First-principles data

PBE+D3(BJ) gives a two-dimensional (2D) nanosheet of Se6SnTiZr (space group Cm, No. 8) (1 layer) a calculated band gap of 0.21 eV.
PET-OMat-S (machine-learned potential) predicts that a neutral Al vacancy in zinc-blende AlP (space group F-43m) (54-atom cell, P-rich) has a formation energy of 3.86 eV.
GGA-PBE predicts that the (010) surface of Ga4AlAs5 (space group Cm) (8.2 Å film) has an electron affinity of 3.95 eV.
AM05 predicts that the (110) surface of thortveitite (Sc2Si2O7) (space group C2/m) (5.0 Å film) (remark: doubtful: it includes the strain energy of another functional's geometry) has a surface energy of 1.04 J/m².
r²SCAN predicts that C substituting for N in willemite-II Si3N4 (space group I-43d) (6.25% C) has a net spin moment of the cell of 1 μB and a largest spin moment on one atom of 0.385 μB.
GGA-PBEsol gives the In_Au defect (next to 8 Au and 4 Pt) in AuPt (space group P4/mmm, No. 123) (1 in 12) (remark: doubtful) a density of states within about 0.4 eV of the Fermi level of 0.844 states/eV per atom.
MS2 predicts that a neutral Si vacancy in SiC7 (space group P-42m) (under -1% of biaxial strain in the (001) plane, 32-atom cell) has a net spin moment of the cell of 2 μB and a largest spin moment on one atom of 0.180 μB.
GGA-PBEsol gives the (0001) surface of Ni2In3 (space group P-3m1) (15.9 Å film) a calculated band gap of 0.00 eV.
vdW-DF-C09 predicts that the I_Se defect in Pt2S4Se2Ta (space group P-3m1, No. 164) (1 in 8) has a density of states within about 0.4 eV of the Fermi level of 0.347 states/eV per atom.
GGA-PBEsol predicts that Cu4ScY3 (space group Im-3m, No. 229) has a volume of 19.2 Å³ per atom.
r²SCAN+rVV10 gives a (110)-oriented surface of Pb7S6Se (space group C2/m, No. 12) (8.3 Å film) an ionization energy of 4.87 eV.
r²SCAN predicts that a (10-10)-oriented surface of CHf2O (space group R-3m, No. 166) (4.7 Å film) has a density of states within about 0.2 eV of the Fermi level of 0.376 states/eV per atom.
SevenNet-l3i5 (machine-learned potential) gives Pb4SSeTe2 (space group Pmm2, No. 25) a volume of 31.9 Å³ per atom.
WC predicts that a (11-20)-oriented surface of CuPt-ordered AlAs2Ga (8.1 Å film) has an ionization energy of 5.11 eV.
GGA-PBEsol predicts that a (001)-oriented surface of O3SnZn (space group C2/m, No. 12) (17.7 Å film) has a surface energy of 0.69 J/m².
GGA-PBEsol gives a (001)-oriented surface of MnP-type NiSi (space group Pnma, No. 62) (5.6 Å film) a density of states within about 0.2 eV of the Fermi level of 0.650 states/eV per atom.
HSE06@PBE gives a (100)-oriented surface of GeHfO4 (space group I-4m2, No. 119) (7.7 Å film) an electron affinity of 3.49 eV.
LDA predicts that InGaB2N4 (space group Pm) has an electron effective mass of 0.38 electron masses.
GGA-PBEsol predicts that a (100)-oriented surface of MgO3Si (space group C2/m, No. 12) (15.5 Å film) has an electron affinity of 3.29 eV.
MACE-MPA-0 (machine-learned potential) predicts that YSc2AlN4 (space group P2/m) has a volume of 11.6 Å³ per atom.
PBE+D3 predicts that a (110)-oriented surface of thortveitite-type In2O7Si2 (10.5 Å film) (remark: doubtful: it includes the strain energy of another functional's geometry) has a surface energy of 1.09 J/m².
LDA predicts that a (010)-oriented surface of Cu2S3Sn (space group Cc, No. 9) (17.2 Å film) has an ionization energy of 5.09 eV. Experimentally, Cu2S3Sn (Cc) has an ionisation energy of 5.18 eV (powder, photoemission yield spectroscopy).
GFN1-xTB (tight binding) gives GeSi14Sn (space group R3, No. 146) an elastic constant C44 of 45.34 GPa, a highest zone-centre vibration of the computed cell of 444.2 cm⁻¹ and an energy of mixing from GeSi7 and SnSi7 in the R3 structure of -4.424 meV/atom.
LDA gives rock-salt PbTe (space group Fm-3m, No. 225) a calculated widest gap near the Fermi level of 0.557 eV and a calculated gap between filled and empty levels of 0.557 eV. Experimentally, PbTe (Fm-3m) has a band gap of 0.3 eV (approximate).
GGA-PBEsol predicts that a (100)-oriented surface of orthorhombic GeN2Zn (space group Pna2_1, No. 33) (13.6 Å film) has an ionization energy of 5.52 eV.
SevenNet-l3i5 (machine-learned potential) predicts that a (11-20)-oriented surface of BGaNSb (space group R3m, No. 160) (5.2 Å film) has a surface energy of 0.23 J/m².
optB88-vdW predicts that a (100)-oriented surface of Ge2NiTi (space group Pmn2_1, No. 31) (7.7 Å film) (remark: doubtful: it includes the strain energy of another functional's geometry) has a surface energy of 1.18 J/m².
LAK predicts that a (0001)-oriented surface of α-quartz O2Si (space group P3_221, No. 154) (5.5 Å film) (remark: doubtful: it includes the strain energy of another functional's geometry) has a surface energy of 2.60 J/m². As measured, O2Si (quartz, P3121) has a mean surface energy of 0.78 J/m² (powder).
rSCAN predicts that AlIn3 (space group Pm-3m, No. 221) has a volume of 24.1 Å³ per atom.
GGA-PBE predicts that a (100)-oriented surface of Mg4S5Zn (space group C2/m, No. 12) (21.2 Å film) has an ionization energy of 5.01 eV.
GGA-PBE predicts that a (010)-oriented surface of AgCa (space group Cmcm, No. 63) (11.4 Å film) has a calculated band gap of 0.00 eV.
LDA gives the Ta_i[0] defect in O5Ta2 (space group Cmmm, No. 65) (28-atom cell, Ta-rich) (remark: doubtful: it includes the strain energy of another functional's geometry) a formation energy of 2.47 eV.